First-principles data

compound	space group	case	theory	remark	ionization energy [eV]	observed
epsilon-gallium selenide	-	2D slab, 1 monolayer	LDA	-	6.1	GaSe (P-6m2): ionisation energy 5.4 eV (ultraviolet photoemission in ultrahigh vacuum)
WTeS	No. 12	2D slab, 1 monolayer	PBE+D3(BJ)	-	4.8	-
zinc oxide	-	slab cut parallel to the (110) plane, thickness ≈ 10 Å, Cd substituted for the outermost Zn	PBE	-	5.3	-
PbSbO2Cl	No. 63	(100)-oriented surface, 8.5 Å thick film	r2SCAN+rVV10	-	6.0	-
Al3As2Sb	No. 156	(11-20)-oriented surface, 4.1 Å thick film	PBE	-	5.3	-
zirconia	No. 137	(100)-oriented surface, 14.3 Å thick film	PBE	doubtful: the cells may differ in a second way, such as a distortion that only some of them made, so their differences needn't come from the stated change	5.9	-
α-MgH2	P42/mnm	(001) surface, 12.0 Å film	HSE06@PBE	-	6.2	-
Ge2AsP	-	Si substituting for As (site 3 of 3) in a sheet, 16.7% Si	LDA	doubtful	5.5	-